First-principles data

NiAl3 (P-1)
functional: r²SCAN
density of states within about 0.4 eV of the Fermi level: 0.438 states/eV per atom

Nb<sub>4</sub>InC<sub>2</sub>Te (P-6m2)
functional: HSE06
calculated band gap: 0.0 eV

BAs (R-3m)
functional: GW (G₀W₀@PBEsol)
calculated smallest direct gap: 2.734 eV
observed: BAs (zinc blende, F-43m): smallest direct gap = 4.12 eV (300 K, spectroscopic ellipsometry)

HgZnSi<sub>2</sub>P<sub>4</sub> (I-4)
functional: PBEsol
static dielectric constant: 15

YCuPdIn (F-43m), at the lattice parameters of YPtPdIn
functional: HSE06
lowest optical phonon at the zone centre (negative if imaginary): 65.64 cm⁻¹

potassium rubidium thallium chloride (KRb2TlCl6) (No. 148)
functional: SG4
bulk modulus: 13 GPa

La<sub>4</sub>TeSe<sub>3</sub>At<sub>4</sub> (Cm)
functional: r²SCAN+D3(BJ)
remark: without LO-TO splitting
highest zone-center phonon: 176 cm⁻¹

CdZnPb2Sb4 (I-4)
functional: r²SCAN
density of states within about 0.2 eV of the Fermi level: 0.087 states/eV per atom

ZnHfS<sub>2</sub>O (Cc)
functional: LDA
volume: 17 Å³ per atom

Hg3Ag (Cmmm)
functional: r²SCAN+SOC
volume: 22 Å³ per atom

Zr6AgIn (Pm-3)
functional: HSE12
remark: without LO-TO splitting
highest zone-center phonon: 257 cm⁻¹

In2Al3As2Sb3 (R3m)
functional: LC-ωPBE
calculated smallest direct gap: 4.697 eV